{"formula": "orthorhombic tungsten diphosphide", "case": "+2% biaxial strain in the (001) plane", "xc": "PBEsol", "D(E) averaged from about 0.2 eV below to about 0.2 eV above E_F [states/eV per atom]": 0.204, "ΔE vs. the undeformed cell [meV/atom]": 14.67, "mean biaxial stress (tension positive) [GPa]": 7.884}
{"formula": "BaAuAgGe2", "sg": "I-4m2", "xc": "r2SCAN", "enthalpy of formation [eV/atom]": -0.45}
{"formula": "Br1 Cs1 F2 Sn1", "sg": "Cm", "case": "+0.75% uniaxial strain along [010]", "xc": "PBEsol", "average volume per atom [Å^3/atom]": 29.9}
{"formula": "ordered Cs0.5K0.5Li2As0.5P0.5", "sg": "Pmm2", "xc": "PET-MAD-S 1.6+D3(BJ) (machine-learned potential)", "enthalpy of formation [eV/atom]": -0.70}
{"formula": "PH2F3", "sg": "Cmcm", "case": "at 2 GPa", "xc": "PBEsol+D3", "remark": "without LO-TO splitting", "highest-frequency Γ mode without LO–TO splitting [1/cm]": 2579}
{"formula": "RuAl (ruthenium monoaluminide)", "sg": "R-3m", "xc": "r2SCAN", "D(E) averaged from about 0.4 eV below to about 0.4 eV above E_F [states/eV per atom]": 0.746, "Hill shear modulus [GPa]": 116.5, "E_Hill [GPa]": 297.8, "elastic modulus C11 [GPa]": 389.6, "elastic modulus C12 [GPa]": 147.2, "elastic modulus C13 [GPa]": 132.8, "lab value": "RuAl (Pm-3m): shear modulus 106 GPa (polycrystal, experimental column of Table 8); RuAl (B2, Pm-3m): Young's modulus 267 GPa"}
{"formula": "Ni1 Pt2 Sc1", "sg": "P4/mmm", "xc": "PBEsol", "remark": "without LO-TO splitting", "highest-frequency Γ mode without LO–TO splitting [1/cm]": 266}
{"formula": "Br1 I1 Li4 O1", "sg": "I4mm", "xc": "MACE-MPA-0 (machine-learned potential)", "remark": "without LO-TO splitting", "highest-frequency Γ mode without LO–TO splitting [1/cm]": 535}
{"formula": "Al1 Bi1 La1 O6 Ru1", "sg": "R3", "xc": "r2SCAN", "unit cell dimension a [Å]": 5.589, "lattice constant c [Å]": 12.97, "crystallographic density D_x [g/cm³]": 8.122, "average nearest-neighbor distance [Å]": 2.018, "shortest center-to-vertex distance in the Bi coordination polyhedron [Å]": 2.351, "longest Bi–neighbour distance in the first coordination sphere [Å]": 2.423}
{"formula": "Al6 As5 Sb1", "sg": "P-4m2", "xc": "PET-OMat-S (machine-learned potential)", "average volume per atom [Å^3/atom]": 24.6}
{"formula": "Au1 Sb1 Sr1", "sg": "P63/mmc", "xc": "N12", "average volume per atom [Å^3/atom]": 27.3, "lab value": "volume 27.40 Å³/atom (diffraction)"}
{"formula": "Se4 V1 Zr1", "sg": "C2/m", "xc": "rVV10", "wavenumber of the lowest-lying optical phonon at the Brillouin zone centre (negative if imaginary) [1/cm]": 68.89}
{"formula": "Cu3 S3 Ta1 Te1", "sg": "R3m", "case": "+3.38% shear strain between [0001] and [1-100]", "xc": "evGW0@PBEsol", "remark": "doubtful: the step to a band edge, which was taken from another method's bands, may not hold here", "calculated smallest valence-to-conduction band gap at the same k-point [eV]": 3.074}
{"formula": "ordered Ba0.5Ca0.5AgTeF", "sg": "P4mm", "case": "on the lattice of BaSrAg2Te2F2", "xc": "r2SCAN", "ε(0)": 20.2}
{"formula": "ordered Ga0.5Sc0.5N", "sg": "C2/m", "xc": "r2SCAN", "remark": "without LO-TO splitting", "highest-frequency Γ mode without LO–TO splitting [1/cm]": 718}
{"formula": "MgInBr2Cl", "sg": "P4/mmm", "case": "+1% uniaxial strain along [110]", "xc": "LDA", "calculated smallest valence-to-conduction band gap at the same k-point [eV]": 2.406}